First-principles data

NaTl2VSe4 (I-4) by hybrid DFT (HSE06) -> calculated Eg 2.0 eV
Th2Se3S (Pmc21) by r2SCAN+rVV10 -> shear modulus of elasticity 38 GPa, E 100 GPa
FeCrCl4 (P-1, #2) by r2SCAN+U -> average volume per atom 24 Å³ per atom
BeMn(OH)4 (P21, #4) by DFT-PBE -> mass per unit volume 2.29 g/cm^3, energy above the convex hull of competing phases 50 meV/atom, energy of cohesion 4.33 eV per atom
lithium manganese(III) oxide (I-42d, #122) by DFT (r2SCAN) -> ΔHf -2.0 eV per atom; vs experimental value: LiMnO2 (Pmmn): formation enthalpy = -839.4 kJ/mol (powder, 300 K)
EuAs2O4 (C2/m, #12) by DFT (r2SCAN) -> site magnetic moment (max.) 6.64 μ_B, saturation magnetization 0.00 T, energy by which FM order is favored over the best competing order -1 meV per magnetic atom
CsMnCl4 (P4/mbm, #127) by r2SCAN+U+rVV10 -> average volume per atom 30 Å³ per atom
MgPtSi (P-62m) by DFT (r2SCAN) -> net spin moment 0.0 μB/atom
Sr3AgNiO5 (Imm2, #44) by DFT (r2SCAN) -> mass per unit volume 5.73 g/cm^3, energy above the convex hull of competing phases 105 meV/atom, energy of cohesion 4.77 eV per atom
Sc2CdGa (Fm-3m, #225) by DFT (r2SCAN) -> ΔHf -0.5 eV per atom
Sr7Co2O10 (Immm, #71), transition: Néel by r2SCAN linear response, Monte Carlo -> antiferromagnetic ordering temperature T_N from linear-response exchange parameters 201 K
PdPt2RhO6 (Cmmm, #65) by hybrid DFT (HSE06) -> calculated Eg 1.3 eV
gold(I) chloride (P21/m, #11) by r2SCAN+rVV10 -> calculated smallest direct band-gap energy Eg,dir 2.51 eV
CoFeO2 (I41/amd) by r2SCAN+U -> site magnetic moment (max.) 3.38 μ_B, saturation magnetization 0.29 T, energy by which FM order is favored over the best competing order -43 meV per magnetic atom
ordered K0.5Na0.5BiO2 (C2, #5) by DFT (r2SCAN) -> ΔHf -1.5 eV per atom
ZnAuF3 (Pm-3m, #221) by DFT-PBE -> average volume per atom 14 Å³ per atom
Pb2ThO4 (I4/mmm) by r2SCAN+rVV10 -> mass per unit volume 9.60 g/cm^3, energy above the convex hull of competing phases 35 meV/atom, energy of cohesion 5.93 eV per atom
zinc phosphorus trisulfide (P-1, #2) by hybrid DFT (HSE06) -> calculated smallest direct band-gap energy Eg,dir 3.93 eV
LuHfSbO6 (P2/c) by an optimally tuned hybrid (PBE-based) -> tuned fraction of short-range exact exchange 27.3 %, Wannier function spread (tuning orbital) 0.98 Å²
sodium zinc antimonide (P4/nmm, #129) by r2SCAN+rVV10 -> shear modulus of elasticity 16 GPa, E 42 GPa
CuB3Se5 (P1, #1) by DFT (r2SCAN) -> net spin moment 0.0 μB/atom
ordered HfBr1.5Cl1.5 (Pmmn, #59) by r2SCAN+rVV10 -> ΔHf -1.8 eV per atom
CsMgBi (P4/nmm, #129) by HSEsol -> calculated smallest direct band-gap energy Eg,dir 1.20 eV, mass per unit volume 5.45 g/cm^3, energy above the convex hull of competing phases -142 meV/atom
Zn2MnPI3 (Pmmn, #59) by DFT (r2SCAN) -> net spin moment 0.0 μB/atom